formula  space group  system  experiment  method  remark  result
Ti2Pt2InSb  I-42d  at 600 K  -  DFT (r2SCAN)  -  50% thermal conductivity accumulation frequency 48 cm^-1; 90% thermal conductivity accumulation frequency 100 cm^-1
RbVBP2O9H  #14  -  -  hybrid DFT (HSE06)  -  high-frequency dielectric constant 2.61; real part of the refractive index 1.62; birefringence δ 0.050; optical reflectivity at photon energies below E_g 0.055; electronic polarizability 15.6 Å³ per formula unit
CdAg2GeS4  #31  holes  -  r2SCAN with spin–orbit coupling  The undoped crystal's own electrons and holes change the coefficient by 10 μV/K or more up to 10¹⁸ per cm³ at 900 K, and the second set's often at heavier doping and lower temperature too. Those values hang on the gap, and on giving electrons and holes the same relaxation time. r2SCAN usually makes a gap too narrow. HSE06 gives these bands a gap of 1.75 eV  Seebeck coefficient (1e+18 cm⁻³ doping, 600 K) 663 μV K⁻¹; Seebeck coefficient (1e+19 cm⁻³ doping, 600 K) 465 μV K⁻¹; Seebeck coefficient (1e+20 cm⁻³ doping, 600 K) 275 μV K⁻¹; Seebeck coefficient (1e+21 cm⁻³ doping, 600 K) 117 μV K⁻¹
Ba3BAsS7  #62  at 300 K  -  r2SCAN+rVV10  -  cubic anharmonic force as a percentage of the harmonic force at classical thermal displacements 18; percentage contribution of four-phonon processes to the scattering of heat-carrying phonons 18; tunnelling contribution as a percentage of thermal conductivity 38
BaGe2P2  #105  -  -  DFT (r2SCAN)  -  single-axis rms displacement u_rms (Ba, 298 K) 0.117 angstrom; single-axis rms displacement u_rms (Ge, 298 K) 0.087 angstrom; single-axis rms displacement u_rms (P, 298 K) 0.095 angstrom
stannite-type CdCu2SiTe4  -  -  -  r2SCAN+rVV10  -  √⟨u_c²⟩ of Cu at 298 K 0.138 angstrom; rms displacement of Cu perpendicular to c at 298 K 0.131 angstrom; √⟨u_c²⟩ of Cd at 298 K 0.140 angstrom; rms displacement of Cd perpendicular to c at 298 K 0.131 angstrom; √⟨u_c²⟩ of Si at 298 K 0.097 angstrom; rms displacement of Si perpendicular to c at 298 K 0.102 angstrom
CaO  -  n-type carriers  -  HSE06 with spin–orbit coupling  -  Seebeck coefficient (1e+18 cm⁻³ doping, 300 K) -526 μV K⁻¹; Seebeck coefficient (1e+19 cm⁻³ doping, 300 K) -329 μV K⁻¹; Seebeck coefficient (1e+20 cm⁻³ doping, 300 K) -148 μV K⁻¹; Seebeck coefficient (1e+21 cm⁻³ doping, 300 K) -39 μV K⁻¹
PbCuSm  #186  -  -  r2SCAN with spin–orbit coupling  The undoped crystal's own electrons and holes change the coefficient by 10 μV/K or more up to 10²⁰ per cm³ at 300 K, up to 10²⁰ at 600 K and up to 10²¹ at 900 K, and the second set's often at heavier doping and lower temperature too. Those values, of which some even have their sign reversed, hang on the overlap, and on giving electrons and holes the same relaxation time. r2SCAN can close a real gap. In the DFT code and without spin-orbit coupling, HSE06 gives these bands no gap  intrinsic σ/τ at room temperature 56 ×10¹⁸ per Ω m s; intrinsic σ/τ at 600 K 57 ×10¹⁸ per Ω m s; intrinsic σ/τ at 900 K 59 ×10¹⁸ per Ω m s
Al  Fm-3m  -  resistivity 2.66 μΩ cm (fcc, 300 K, eddy current conductivity)  DFT (r2SCAN)  -  resistivity ρ at 300 K 2.2 micro-ohm cm
NaSrP3O9  P-1  -  -  DFT (r2SCAN)  without LO-TO splitting  highest optical phonon frequency at Γ 1294 cm^-1
IrAlInO6  #163  -  -  hybrid DFT (HSE06)  -  high-frequency dielectric constant 6.77; real part of the refractive index 2.60; birefringence δ 0.256; optical reflectivity at photon energies below E_g 0.198; electronic polarizability 15.4 Å³ per formula unit
MgSr  #221  -  -  DFT (r2SCAN)  -  highest lattice vibrational frequency 171 cm^-1; centroid of the phonon DOS 109 cm^-1; Debye temperature from the mean phonon frequency 210 K; largest phonon DOS gap 0 cm^-1; ZPVE 20.3 meV per atom; specific heat at constant volume at 298 K 0.434 J/(g K)